Task: estimate the HSE06 result for Cu3Rh (Cmmm).
Answer: average DOS within approximately ±0.2 eV of the Fermi level 0.511 states/eV per atom and average electron speed at the Fermi level 5.148 10⁵ m/s

Task: estimate the optB88-vdW result for K3RbCs2At6 (Cm).
Answer: average volume per atom 52.6 Å3/atom

Q: What does WC give for CuCd2Pt3 (P-3m1)?
A: The E_f is -0.14 eV per atom.

Q: What does TM give for VCu2NaSe4 (P-42m)?
A: The E_f is -0.55 eV per atom.

Q: What does HSE06 give for SrCaIr4Ge4 (Cmmm)?
A: The longitudinal sound speed in the polycrystalline material is 4.607 km/s, the shear sound speed (polycrystalline) is 2.729 km/s and the Debye temperature from elastic constants is 341.3 K.

Q: What does RPA@r2SCAN give for HgAsP (R3m) (remark: doubtful: it includes the strain energy of another functional's geometry)?
A: The E_f is 0.04 eV per atom.

Q: What does HSE06 give for Rb2Au2Se3S (Amm2)?
A: The E_f is -0.64 eV per atom.

Q: What does r²SCAN give for Cs2Te5 (C2/m) (remark: without LO-TO splitting)?
A: The highest Γ-point phonon frequency is 172 1/cm.

Task: estimate the r²SCAN result for ScFrSe2 (R-3m) (keeping the FrLuSe2 lattice).
Answer: lowest zone-centre optic mode frequency (negative when imaginary) 45.63 1/cm, mean high-frequency relative permittivity 5.902, static refractive index n(0) averaged over directions 2.429 and birefringence (ne − no) -0.242

Task: estimate the LDA result for ZrTeS4 (P2/m) (+5.4% shear strain between [100] and [010]) (remark: without LO-TO splitting).
Answer: highest Γ-point phonon frequency 320 1/cm

Task: estimate the PBEsol result for Ti2WAu (Ama2).
Answer: incompressibility 195 GPa

Q: What does LDA give for Ca2RuN2 (I4/mmm)?
A: The average volume per atom is 14.8 Å3/atom.

Task: estimate the PET-MAD-S 1.6 (machine-learned potential) result for AlMo5 (Cmmm).
Answer: average volume per atom 15.4 Å3/atom

Task: estimate the WC result for PtCo4 (Immm).
Answer: total magnetic moment per atom 1.43 μB/atom

Q: What does r²SCAN give for PtRuMoW (Pmmm)?
A: The lattice constant a is 3.896 Å, the cell parameter along the b axis is 3.903 Å, the c lattice constant is 3.927 Å, the ρ is 16.02 g/cm3 and the avg. NN distance rNN is 2.757 Å.

Q: What does PBEsol give for beta-Sn (+2% (110) biaxial strain, out-of-plane dimension fixed)?
A: The average DOS within approximately ±0.2 eV of the Fermi level is 0.494 states/eV per atom, the average electron speed at the Fermi level is 12.31 10⁵ m/s, the direction-averaged ωp is 8.842 eV, the orientation-averaged ρλ product is 8.630 10⁻¹⁶ Ω m², the strain-induced change in total energy is 8.319 meV atom⁻¹ and the average in-plane stress (σxx + σyy)/2 (tensile > 0) is 2.346 GPa.

Task: estimate the r²SCAN result for Na2CdSbH (P4/mmm).
Answer: ρ 4.769 g/cm3, avg. NN distance rNN 2.462 Å, lattice constant a 4.466 Å, c lattice constant 4.908 Å and mean Cd-site bond distance (CN = 2) 2.454 Å

Task: estimate the PBEsol result for SnMnBr6 (R-3).
Answer: average volume per atom 27.8 Å3/atom

Q: What does r²SCAN give for AgPdY2 (P4/mmm)?
A: The calculated energy band gap is 0.00 eV.

Task: estimate the HSE06 result for Ga3AlAsSb3 (Pmm2) (remark: doubtful).
Answer: orientationally averaged effective hole mass (harmonic average) 0.129 m₀

Task: estimate the PBEsol result for B2CTe (I-42d).
Answer: E_f 0.44 eV per atom

Q: What does PBEsol give for Hg2MgS3 (Imm2)?
A: The average volume per atom is 24.3 Å3/atom.

Q: What does CHGNet 0.3.0 (machine-learned potential) give for BeZnHg4Se4Te2 (Cm) (at 4 GPa)?
A: The average volume per atom is 25.5 Å3/atom.

Q: What does PBEsol give for Zn4BeTe5 (R3m)?
A: The lowest zone-centre optic mode frequency (negative when imaginary) is 31.32 1/cm, the mean high-frequency relative permittivity is 8.698, the orientation-averaged phonon thermal conductivity at 300 K is 16.27 W m-1 K-1, the κL (⊥ c, 300 K) is 17.45 W m-1 K-1, the orientation-averaged phonon thermal conductivity at 300 K for isotopically pure material is 16.94 W m-1 K-1 and the static refractive index n(0) averaged over directions is 2.949.

Q: What does r2SCAN+D3(BJ) give for Bi3SbSe6 (R3m) (remark: without LO-TO splitting)?
A: The highest Γ-point phonon frequency is 197 1/cm.

Q: What does MACE-MPA-0 (machine-learned potential) give for CuNa4KO2Se (P4/mmm)?
A: The average volume per atom is 21.9 Å3/atom.

Q: What does revTPSS give for FeCo2AlC (P4/mmm) (+2% biaxial strain in the (100) plane, other dimensions held)?
A: The average DOS within approximately ±0.2 eV of the Fermi level is 0.570 states/eV per atom, the near-EF spin polarization is 7.09 % and the largest single-site spin moment (m_max) is 0.687 Bohr magnetons.

Q: What does PBEsol give for CdMgTe2 (P4/mmm)?
A: The lowest zone-centre optic mode frequency (negative when imaginary) is 29.16 1/cm.

Q: What does r²SCAN give for scheelite WCaO4 (remark: without LO-TO splitting)?
A: The highest Γ-point phonon frequency is 925 1/cm.
In experiments on it, the highest zone-centre phonon is 912 cm⁻¹ (scheelite, single crystal, Raman, Ag mode).

Task: estimate the PBEsol result for c-BAs.
Answer: average volume per atom 13.6 Å3/atom
In the lab, it shows a volume of 13.63 Å³/atom (diffraction).

Q: What does HSE06+D3 give for IrSF (P3m1) (6 GPa)?
A: The calculated minimum direct energy gap is 3.191 eV.

Q: What does PBEsol give for AlIr2ZrY (I-4m2) (under uniaxial strain of -1.2% in the [001] direction)?
A: The average volume per atom is 19.4 Å3/atom.